Simulation summary

At the HSE06+D3(BJ) level, Ga3 In1 Se1 Te3 [P3m1, no. 156] shows a calculated widest gap in the density of states around EF of 1.173 eV and a calculated HOMO-LUMO energy gap ΔEHL of 1.173 eV.
According to TPSS, Au substituting for Zn in N6 Zn1 [C2, no. 5] (25% Au doping) has a calculated widest gap in the density of states around EF of 2.261 eV and a calculated HOMO-LUMO energy gap ΔEHL of 0.242 eV.
At the HSE06 level, O2 Pd1 Ra1 [Cmcm, no. 63] shows a calculated widest gap in the density of states around EF of 2.537 eV and a calculated HOMO-LUMO energy gap ΔEHL of 2.537 eV.
At the HSE06 level, Ni substituting for Cu (site 1 of 2) in kesterite-type CZTSe (1 in every 8 substituted) shows a calculated widest gap in the density of states around EF of 0.581 eV, a calculated HOMO-LUMO energy gap ΔEHL of 0.581 eV, a net spin magnetic moment per cell of 1 Bohr magnetons and a maximum local spin moment of 0.946 Bohr magnetons. When undoped Cu2ZnSnSe4 (I-4) is measured, the band gap is 1.05 eV (single crystal, electrolyte electroreflectance).
According to PBEsol0, a neutral S vacancy (site 2 of 2) in Ga2 S2 Te2 Zn1 [P1, no. 1] (35 atoms per supercell) has a calculated widest gap in the density of states around EF of 2.756 eV and a calculated HOMO-LUMO energy gap ΔEHL of 2.756 eV.
According to HSE06, Cd substituting for Al in paraelectric barium aluminate (1 in every 12 substituted) has a calculated widest gap in the density of states around EF of 4.414 eV, a calculated HOMO-LUMO energy gap ΔEHL of 0.000 eV, a net spin magnetic moment per cell of 1 Bohr magnetons and a maximum local spin moment of 0.204 Bohr magnetons. Experiment gives undoped BaAl2O4 (P63) a band gap of 5.8 eV (approximate).
According to PBEsol0, Bi substituting for Nb in NbVO5 [Pnma] (1 in 4) has a calculated widest gap in the density of states around EF of 3.828 eV and a calculated HOMO-LUMO energy gap ΔEHL of 3.828 eV.
At the DD-PBE0 level, a neutral N interstitial in In4GaAlN6 [P3] (36-atom cell) (remark: doubtful) shows a calculated widest gap in the density of states around EF of 0.564 eV.
At the SCAN0 level, a neutral H vacancy (next to 1 O) in Co1 H6 K2 O8 P2 [C2/m, no. 12] (38 atoms per supercell) (remark: doubtful) shows a calculated widest gap in the density of states around EF of 2.935 eV and a calculated HOMO-LUMO energy gap ΔEHL of 2.935 eV.
At the HSE06 level, a neutral Sr-on-Ca antisite defect in Ca1 N4 Sr2 W1 [Pmn2₁, no. 31] (32 atoms per supercell) shows a calculated widest gap in the density of states around EF of 3.162 eV and a calculated HOMO-LUMO energy gap ΔEHL of 3.162 eV.
At the HSE06+D3(BJ) level, Se substituting for Br in As7 Br1 Cu1 P1 S7 [P2₁/c, no. 14] (1 in every 4 substituted) shows a calculated widest gap in the density of states around EF of 1.546 eV, a calculated HOMO-LUMO energy gap ΔEHL of 0.637 eV, a net spin magnetic moment per cell of 1 Bohr magnetons and a maximum local spin moment of 0.178 Bohr magnetons.
At the HSE06 level, S1 Te2 Zn3 [C222, no. 21] shows a calculated widest gap in the density of states around EF of 1.183 eV and a calculated HOMO-LUMO energy gap ΔEHL of 1.183 eV.
According to PBEsol, K substituting for Rb in Au1 Cs1 P1 Rb1 [P2₁/m, no. 11] (1 in every 8 substituted) has a calculated widest gap in the density of states around EF of 0.673 eV and a calculated HOMO-LUMO energy gap ΔEHL of 0.673 eV.
At the HSE06+D3(BJ) level, Ca1 O4 Sb2 [C2/m, no. 12] shows a calculated widest gap in the density of states around EF of 3.665 eV and a calculated HOMO-LUMO energy gap ΔEHL of 3.665 eV.
According to PBEsol, a neutral P-on-In antisite defect (site 1 of 3) in ordered In₀.₅Al₀.₅P [Cm, no. 8] (36 atoms per supercell) has a calculated widest gap in the density of states around EF of 0.708 eV and a calculated HOMO-LUMO energy gap ΔEHL of 0.420 eV. Measurements on In0.5Al0.5P (zincblende random alloy, F-43m) find a smallest direct gap of 2.6 eV (film, low-temperature optical absorption).
According to SCAN+rVV10, Ta substituting for Bi in Bi2 O9 Si3 [P6₃/m, no. 176] (1 in every 4 substituted) has a calculated widest gap in the density of states around EF of 2.434 eV and a calculated HOMO-LUMO energy gap ΔEHL of 2.434 eV.
At the LC-ωPBE level, t-selenium shows a calculated widest gap in the density of states around EF of 5.894 eV and a calculated HOMO-LUMO energy gap ΔEHL of 5.894 eV. In experiments on it, the band gap is 1.74 eV.
According to HSE06, P substituting for Sn in stannite-type CZTS (1 in every 4 substituted) has a calculated widest gap in the density of states around EF of 0.636 eV and a calculated HOMO-LUMO energy gap ΔEHL of 0.000 eV.
According to HSE06, Cu substituting for Mg (site 2 of 3) in ordered Mg₀.₆₂₅Zn₀.₃₇₅O [R3̄m, no. 166] (6.67% Cu doping) (remark: doubtful: the cell's symmetry or starting geometry may have kept it from a lower structure) has a calculated widest gap in the density of states around EF of 3.340 eV and a calculated HOMO-LUMO energy gap ΔEHL of 3.340 eV.
According to DD-RSH-CAM, Cd2 O1 S1 [Pnma, no. 62] has a calculated widest gap in the density of states around EF of 1.496 eV and a calculated HOMO-LUMO energy gap ΔEHL of 1.496 eV.
At the r²SCAN level, Pb substituting for Sr in Sr₂SnO₄ (strontium orthostannate) [P4₂/ncm, no. 138] (1 in every 8 substituted) shows a calculated widest gap in the density of states around EF of 3.019 eV and a calculated HOMO-LUMO energy gap ΔEHL of 3.019 eV. Experiment gives undoped Sr2SnO4 (Cmce) an optical gap of 4.6 eV (roughly, at an unstated temperature, by optical absorption).
At the HSE06 level, zinc-blende lithium bromide shows a calculated widest gap in the density of states around EF of 6.167 eV and a calculated HOMO-LUMO energy gap ΔEHL of 6.167 eV. Experiment gives LiBr (rock salt, Fm-3m) a band gap of 7.6 eV (mostly low-temperature values).
According to HSE06, Ni substituting for Sc in thortveitite (scandium disilicate) [C2/m, no. 12] (1 in every 6 substituted) (remark: doubtful: the run may have ended in a false, metastable or unconverged electronic or spin state) has a calculated widest gap in the density of states around EF of 2.130 eV, a calculated HOMO-LUMO energy gap ΔEHL of 1.220 eV, a net spin magnetic moment per cell of 1 Bohr magnetons and a maximum local spin moment of 1.142 Bohr magnetons.
According to HSE06, LiO (lithium peroxide) [C2/m, no. 12] has a calculated widest gap in the density of states around EF of 5.077 eV and a calculated HOMO-LUMO energy gap ΔEHL of 5.077 eV. Experimentally, LiO (P63/mmc) has an optical gap of 3.0 eV (powder, 295 K, UV/Vis diffuse reflectance).
At the HSE06 level, Ge substituting for Ga (site 3 of 4) in As5 Ga6 P1 [Pmm2, no. 25] (1 in every 12 substituted) shows a calculated widest gap in the density of states around EF of 0.945 eV and a calculated HOMO-LUMO energy gap ΔEHL of 0.000 eV.
According to HSE06, B substituting for Sb (site 2 of 2) in hexagonal GST-147 (1 in every 12 substituted) has a calculated widest gap in the density of states around EF of 0.457 eV and a calculated HOMO-LUMO energy gap ΔEHL of 0.457 eV. In the lab, GeSb4Te7 (amorphous) shows an optical gap of 0.5 eV (film, optical transmission).
According to PBE0@PBE, O substituting for F in LiNbF₆ (lithium hexafluoroniobate) [R3̄, no. 148] (4.17% O doping) (remark: doubtful) has a calculated widest gap in the density of states around EF of 4.312 eV.
According to HSE06, Au substituting for Hg in Cd1 Hg2 Te3 [I4̄m2, no. 119] (1 in every 10 substituted) has a calculated widest gap in the density of states around EF of 0.336 eV and a calculated HOMO-LUMO energy gap ΔEHL of 0.000 eV.
At the DD-PBE0 level, Ge substituting for P in Cd2 P2 Ra1 [P3̄m1, no. 164] (1 in every 12 substituted) (remark: doubtful: the k-mesh, or the interpolation on it, may be too coarse) shows a calculated widest gap in the density of states around EF of 0.542 eV, a net spin magnetic moment per cell of 0.000 Bohr magnetons and a maximum local spin moment of 0.000 Bohr magnetons.
According to mBEEF, a neutral S-on-Th antisite defect in Ba1 Cs2 S4 Th1 [P2/m, no. 10] (32 atoms per supercell) has a calculated widest gap in the density of states around EF of 1.082 eV and a calculated HOMO-LUMO energy gap ΔEHL of 1.082 eV.
According to GW (G₀W₀@r2SCAN), Nb substituting for In in wolframite InTaO4 [P2/c] (1 in 4) has a calculated widest gap in the density of states around EF of 3.398 eV and a calculated HOMO-LUMO energy gap ΔEHL of 1.346 eV.
According to DD-RSH-CAM, Pd substituting for Cd in wurtzite-stannite Cu₂CdSiS₄ (1 in every 4 substituted) has a calculated widest gap in the density of states around EF of 1.715 eV and a calculated HOMO-LUMO energy gap ΔEHL of 0.906 eV. Measurements on undoped Cu2CdSiS4 (Pmn21) find a band gap of 2.52 eV (powder, UV/Vis/NIR diffuse reflectance).